First-principles data

1. NaInTe2 (space group I4/mcm): PBEsol+D3(BJ) direction-averaged hole mass m<sub>h</sub> (harmonic mean) 0.484 m₀
2. ordered Ge<sub>2.5</sub>Si<sub>0.5</sub>N<sub>4</sub> (space group I-4): PBE unit-cell parameter a 6.830 Å, c-axis length 6.768 Å, mass density 5.294 g/cm3, mean NN distance 1.819 Å
3. Nb<sub>3</sub>VSe<sub>4</sub>Te<sub>4</sub> (space group P3m1), +3% biaxial strain parallel to (10-10): PBE+D3(BJ) largest local magnetic moment (spin contribution) 0.830 μB, E(ε) − E(0) 10.34 meV per atom, average in-plane stress (tensile positive) 2.398 GPa
4. Co<sub>2</sub>Mn (space group I4/mcm): PBEsol near-Fermi-level density of states (DOS, window half-width ≈ 0.2 eV) 1.130 states/eV per atom, spin polarization near E<sub>F</sub> 8.93 %, largest local magnetic moment (spin contribution) 1.179 μB
5. HgZnTe2 (space group P3m1): MACE-MPA-0+D3(BJ) (machine-learned potential) E<sub>form</sub> -0.2 eV atom⁻¹
6. In<sub>4</sub>PAsSb<sub>2</sub> (space group I-4), -1.5% biaxial strain parallel to (001): PET-OMat-S (machine-learned potential) volume 32 Å³/atom
7. YTaO4 (space group P-4m2): SevenNet-l3i5+D3(BJ) (machine-learned potential) E<sub>form</sub> -3.1 eV atom⁻¹; vs expt.: YTaO4 (M' monoclinic, P2/c): formation enthalpy -2067 kJ/mol (powder, 298 K, oxide melt solution calorimetry with literature oxide enthalpies)
8. Ti<sub>4</sub>Co<sub>7</sub>Ge<sub>6</sub> (space group Im-3m): PBEsol volume 13 Å³/atom
9. 2H delafossite copper indium oxide, -2.4% biaxial strain parallel to (0001): PBEsol unit-cell parameter a 3.220 Å, c-axis length 11.76 Å, mass density 6.615 g/cm3, mean NN distance 1.921 Å, strain perpendicular to the (0001) plane 1.558 %
10. CoAuIn<sub>2</sub> (space group Cmmm), +2% biaxial strain parallel to (100): PBE volume 21 Å³/atom
11. ordered Ga<sub>0.75</sub>In<sub>0.25</sub>As (space group P-43m): PBEsol G<sub>H</sub> 36.64 GPa, aggregate Young's modulus Y (VRH) 92.05 GPa, single-crystal elastic constant C11 96.91 GPa, single-crystal elastic constant C12 45.99 GPa, single-crystal elastic constant C44 46.76 GPa, Hill-averaged Poisson ratio 0.256
12. lanthanum aluminium oxide (space group I4/mcm), +3% biaxial strain parallel to (001): PBE unit-cell parameter a 5.549 Å, c-axis length 7.510 Å, mass density 6.144 g/cm3, mean NN distance 2.049 Å, shortest Al–neighbor distance in the first coordination shell 1.877 Å, distance from aluminum to the furthest atom in its first coordination sphere 1.980 Å; vs expt.: unstrained LaAlO3 (pseudocubic perovskite, R-3c): density 6.51 g/cm³ (single crystal, 298 K)
13. TaNbS4 (space group P-6m2): rev-vdW-DF2 bulk modulus B<sub>0</sub> 59 GPa
14. dipotassium telluride (space group P6<sub>3</sub>/mmc): GW (G₀W₀@PBE) theoretical direct gap E<sub>g</sub>,dir 3.001 eV
15. anatase titanium(IV) oxide: GW (G₀W₀@PBE) theoretical bandgap energy 3.6 eV; vs expt.: band gap 3.2 eV (anatase)
16. In3GaAs4 (space group P-43m): PET-OMat-S (machine-learned potential) empirically predicted hardness H<sub>V</sub> 4.064 GPa, aggregate compressional wave velocity V<sub>P</sub> 4.060 km s⁻¹, transverse wave speed c<sub>T</sub> in a polycrystalline solid 2.261 km s⁻¹, Debye temperature Θ<sub>D</sub> from the average sound velocity 246.4 K
17. ZnOsAs<sub>2</sub> (space group R3m): PBEsol mass density 7.922 g/cm3, mean NN distance 2.369 Å, unit-cell parameter a 3.931 Å, c-axis length 19.05 Å, average distance from the Os site to its 4 nearest neighbors 2.364 Å
18. AlBN<sub>2</sub> (space group P-62m): PBE+D2 theoretical direct gap E<sub>g</sub>,dir 2.667 eV
19. YScGaN<sub>3</sub> (space group Cm), +4.5% biaxial strain parallel to (001): PBEsol theoretical bandgap energy 0.6 eV
20. ordered InSe<sub>0.5</sub>S<sub>0.5</sub> (space group P6<sub>3</sub>mc): PBE+D3(BJ) E<sub>form</sub> -0.5 eV atom⁻¹
21. wurtzite zinc monoselenide (space group P6<sub>3</sub>mc): rSCAN volume 23 Å³/atom; vs expt.: volume 22.39 Å³/atom (diffraction)
22. ordered Cd<sub>0.8</sub>Zn<sub>0.2</sub>Te (space group Imm2), -1.5% biaxial strain parallel to (001): PBE distance from cadmium to the furthest atom in its first coordination sphere 2.860 Å, strain perpendicular to the (001) plane 1.842 %
23. TiNbN2 (space group R-3m): LDA near-Fermi-level density of states (DOS, window half-width ≈ 0.2 eV) 0.431 states/eV per atom, avg. Fermi velocity v<sub>F</sub> 7.120 10⁵ m/s
24. K<sub>5</sub>CuSb<sub>2</sub> (space group R-3m), -1.2% biaxial strain parallel to (0001): PBEsol0 theoretical direct gap E<sub>g</sub>,dir 2.390 eV
25. CoPt<sub>2</sub>NiAl<sub>4</sub> (space group I4mm): LDA near-Fermi-level density of states (DOS, window half-width ≈ 0.2 eV) 0.504 states/eV per atom, largest local magnetic moment (spin contribution) 0.000 μB
26. wolframite nickel tungsten oxide, ↑↓↑↓ spin stacking of (100) planes: r2SCAN theoretical bandgap energy 2.1 eV; vs expt.: NiWO4 (P2/c): optical gap 3.0 eV (from a Tauc plot that assumes an indirect gap, at room temperature, by optical absorption, on a platelet of compacted powder)
27. MoPt<sub>2</sub>Si<sub>3</sub> (space group Pmc2<sub>1</sub>), -1.5% strain along the [001] axis, no transverse cell relaxation: PBE near-Fermi-level density of states (DOS, window half-width ≈ 0.4 eV) 0.198 states/eV per atom
28. alpha-HGaO2 (space group Pnma), +1.5% uniaxial strain along [010], other dimensions held: PBEsol mean NN distance 1.393 Å, shortest H–neighbor distance in the first coordination shell 1.039 Å, distance from hydrogen to the furthest atom in its first coordination sphere 1.039 Å
29. SrPbPBr (space group Pmm2), on the lattice of BaPbPBr: PBEsol (remark: without LO-TO splitting) maximum zone-center phonon frequency (no LO-TO splitting) 260 cm-1
30. ordered Ge<sub>0.125</sub>Si<sub>0.875</sub> (space group I-42m), constrained to the SnSi<sub>7</sub> lattice: GFN1-xTB (tight binding) direction-averaged hole mass m<sub>h</sub> (harmonic mean) 0.285 m₀, G<sub>H</sub> 43.85 GPa, aggregate Young's modulus Y (VRH) 107.5 GPa, single-crystal elastic constant C11 109.5 GPa, single-crystal elastic constant C12 42.85 GPa
31. YInAlN<sub>3</sub> (space group P3m1), -2% biaxial strain parallel to (0001): WC direction-averaged hole mass m<sub>h</sub> (harmonic mean) 0.677 m₀
32. yttrium monoaluminate (space group I4/mcm): PBEsol0 theoretical direct gap E<sub>g</sub>,dir 5.988 eV